Simulation summary

Formula  Space group  System  lab value  Theory  Atomic volume [Å³ per atom]
SrCa2F6  P-31m  +1.6% biaxial strain in the (0001) plane  -  r2SCAN meta-GGA  17
indium aluminum gallium selenide In2AlGaSe4  P1, No. 1  -  -  r2SCAN meta-GGA  27
Cl  Cmce, No. 64  under an applied pressure of 2 GPa  Cl (Cmce) at ambient pressure: volume 28.86 Å³/atom (113 K, diffraction)  PET-OMAD-S+D3(BJ) (machine-learned potential)  21
hexagonal Sb2Te  P-3m1  -0.8% uniaxial strain along [1-100]  -  DFT-LDA  30
delafossite PdCoO2  R-3m  -0.75% uniaxial strain along [1-100]  -  r2SCAN meta-GGA  10
Co4Ni4As3P  I4mm  -  -  HSE06 hybrid DFT  12
In2Al2NP3  Amm2  -  -  GFN1-xTB (tight binding)  21
strontium tungsten oxide SrWO3  Pm-3m, No. 221  -  -  BEEF-vdW  13
Nb-Cr compound NbCr7  I4/mmm, No. 139  -  -  r2SCAN+rVV10  12
AuIn3Sb2Te2  P-4m2, No. 115  -  -  SevenNet-0 (machine-learned potential)  36
CaNi2SiAs  I4mm, No. 107  -  -  DFT (PBEsol)  15
ZnInGaHfN4  Pm  -  -  SCAN+rVV10  13
gallium aluminum nitride Ga2AlN3  P3m1, No. 156  [0001] axis strained uniaxially by +3%  -  rVV10  12
Ni-Au-Sn compound NiAu2Sn2  P-6m2, No. 187  -  -  DFT (PBEsol)  19
ZnAlPSe  R3m, No. 160  -  -  r2SCAN meta-GGA  21
InGa2Al3P6  P-4m2  at 0.5 GPa  -  PET-OMAD-S (machine-learned potential)  21